First-principles data

formula & symmetry & theory & result & expt. \\
\hline
β-W & - & r2SCAN & volume per atom 16 A^3/atom & volume = 16.42 Å³/atom (diffraction) \\
SrO3 & Aea2 & r2SCAN+D4 & hole conductivity effective mass (directional harmonic mean) 2.078 mₑ & - \\